DFT results

When monoclinic Ge3 Sc2 Se3 Te3 (space group No. 12) is calculated with SevenNet-l3i5 (machine-learned potential) (remark: without LO-TO splitting), the highest-frequency Γ mode without LO–TO splitting is 183 1/cm. When L12 Pd3Fe is calculated with DFT (PBE) (remark: without LO-TO splitting), the highest-frequency Γ mode without LO–TO splitting is 209 1/cm. We ran DFT (PBE) on MnCrGe2 (space group Fm-3m) (remark: without LO-TO splitting) and found that its highest-frequency Γ mode without LO–TO splitting is 215 1/cm. When cubic La-Sn compound La3Sn (space group No. 221) is calculated with PET-OMat-S (machine-learned potential) (remark: without LO-TO splitting), the highest-frequency Γ mode without LO–TO splitting is 98 1/cm. We ran PET-OMat-S (machine-learned potential) on Sc2AlGa2N5 (space group R3m) (remark: without LO-TO splitting) and found that its highest-frequency Γ mode without LO–TO splitting is 700 1/cm. We ran PET-MAD-S 1.6 (machine-learned potential) on tetragonal Cr-Tl compound Cr2Tl (space group No. 139) (-3% isotropic strain within the (001) plane) (remark: without LO-TO splitting) and found that its highest-frequency Γ mode without LO–TO splitting is 229 1/cm. When trigonal ordered Mg0.5Cd0.5Se0.75Te0.25 (space group No. 156) is calculated with DFT (r2SCAN) (remark: without LO-TO splitting), the highest-frequency Γ mode without LO–TO splitting is 311 1/cm. We ran DFT (PBE) on cubic B1 Br4 In1 S1 (space group No. 216) (remark: without LO-TO splitting) and found that its highest-frequency Γ mode without LO–TO splitting is 566 1/cm. We ran PBE+D3(BJ) on trigonal potassium silver bromide (KAgBr2) (space group No. 164) (remark: without LO-TO splitting) and found that its highest-frequency Γ mode without LO–TO splitting is 155 1/cm. When monoclinic ordered ScGa0.5Al0.5O3 (space group No. 8) is calculated with MACE-MPA-0 (machine-learned potential) (remark: without LO-TO splitting), the highest-frequency Γ mode without LO–TO splitting is 750 1/cm. We ran MACE-MPA-0 (machine-learned potential) on hexagonal O9 Si3 Y2 (space group No. 193) (remark: without LO-TO splitting) and found that its highest-frequency Γ mode without LO–TO splitting is 1036 1/cm. When Cd4TeSe3 (space group P-43m) (on the lattice of Hg4TeSe3) is calculated with DFT (PBEsol) (remark: without LO-TO splitting), the highest-frequency Γ mode without LO–TO splitting is 170 1/cm. When chalcopyrite cadmium germanium diarsenide (+1.5% isotropic strain within the (001) plane) is calculated with MACE-MPA-0 (machine-learned potential) (remark: without LO-TO splitting), the highest-frequency Γ mode without LO–TO splitting is 229 1/cm. In experiments on unstrained CdGeAs2 (I-42d), the highest zone-centre phonon is 273.7 cm⁻¹ (room-temperature micro-Raman). When h-boron nitride ([11-20] axis strained uniaxially by +1.6%) is calculated with DFT (LDA) (remark: without LO-TO splitting), the highest-frequency Γ mode without LO–TO splitting is 1400 1/cm. Experimentally, unstrained BN (hexagonal, P63/mmc) has a highest zone-centre phonon of 1370 cm⁻¹ (Lorentz oscillator parameters from literature infrared data). When cubic V-Ru compound V3Ru (space group No. 225) is calculated with DFT (PBEsol) (remark: without LO-TO splitting), the highest-frequency Γ mode without LO–TO splitting is 303 1/cm. We ran EAM (force field) on orthorhombic Ag-Cu-Al compound Ag3Cu4Al5 (space group No. 35) (remark: without LO-TO splitting) and found that its highest-frequency Γ mode without LO–TO splitting is 305 1/cm.